crystal  symmetry  system  method  remark  result  expt.
BeZn3S4  P-43m  -  PBEsol  -  computed VBM–CBM gap 2.8 eV  -
CoMg  P4/mmm  -  HSE06  -  lowest ω_opt(Γ) (< 0 if imaginary) 222.5 cm⁻¹  -
TiCu4Te3S  Cm  -  r²SCAN  -  computed VBM–CBM gap 1.0 eV  -
GaAlIn2S4  Cm  -  LDA  -  me* 0.25 m_0  -
NbIr3  Pm-3m  +1% uniaxial strain along [110]  r2SCAN+D3(BJ)-ATM  -  volume per atom 15 Å³/atom  unstrained NbIr3 (Pm-3m): volume 14.75 Å³/atom (diffraction)
ZrLu2O5  C2/c  -  HSE06  -  lowest ω_opt(Γ) (< 0 if imaginary) 86.13 cm⁻¹  -
Ga2Ba3O6  I4/mmm  -  SevenNet-0 (machine-learned potential)  -  enthalpy of formation -2.3 eV per atom  -
Co4NbTa3Ge4  P-43m  uniaxially strained by -0.5% along [110]  HSE12  -  lowest ω_opt(Γ) (< 0 if imaginary) 120.7 cm⁻¹  -
Ag2HOCl  P4mm  -  MS1  doubtful: it includes the strain energy of another functional's geometry  enthalpy of formation -0.4 eV per atom  -
Sn3SiGe  R3m  -  r²SCAN  -  volume per atom 29 Å³/atom  -
Pt3Cd2Cu  P-3m1  -  WC  -  enthalpy of formation -0.1 eV per atom  -
V2NbSiC4  P3m1  -  PBEsol  -  DOS near EF (about ±0.2 eV) 0.610 states/eV per atom  -
GaTiB  P-6m2  +1% (0001) biaxial strain  MACE-MPA-0 (machine-learned potential)  -  volume per atom 12 Å³/atom  -
ScMnCo4  F-43m  on the lattice of YMnCo4  PBEsol  -  lowest ω_opt(Γ) (< 0 if imaginary) 137.1 cm⁻¹  -
SnGe4  R3m  uniaxially strained by +1.6% along [0001]  PBEsol  -  volume per atom 25 Å³/atom  -
LiSnF3  R3m  on the lattice of LiGeF3  HSE06+BSE  -  binding energy of the lowest zero-momentum exciton 0.636 eV; photon energy of the first optically allowed exciton resonance 4.441 eV; real part of the complex refractive index at 589 nm with excitonic effects 1.992  -
Sn2C  Fm-3m  -  LDA  -  enthalpy of formation 1.6 eV per atom  -
PdTa  P4/nmm  -  AM05  -  DOS near EF (about ±0.2 eV) 0.543 states/eV per atom; mean Fermi speed 4.497 10⁵ m/s  -
AlPd2V  Fm-3m  -  HSE06  not the ground state  magnetization M 0.6 Bohr magnetons per atom  -
zinc-blende GaSb  F-43m  -  r²SCAN  -  volume per atom 29 Å³/atom  -
MgBaC2O6  R-3  -  MACE-MPA-0+D3(BJ) (machine-learned potential)  -  enthalpy of formation -2.4 eV per atom  MgBaC2O6 (R-3c): formation enthalpy -2351 kJ/mol (298.15 K, temperature dependence of the solubility product)
TaLi7O6  R3  uniaxial [0001] strain of +2.4%, laterally clamped  r²SCAN  -  nearest-neighbor distance averaged over all atoms 1.928 Å; shortest O nearest-neighbour distance 1.868 Å; maximum distance from O to its first-shell neighbors 2.080 Å  -
Sn2GeSi  Fmm2  -  HSE06  doubtful: it includes the strain energy of another functional's geometry  enthalpy of formation 0.2 eV per atom  -
Al2Sc3N5  Immm  -  LDA  -  computed VBM–CBM gap 0.5 eV  -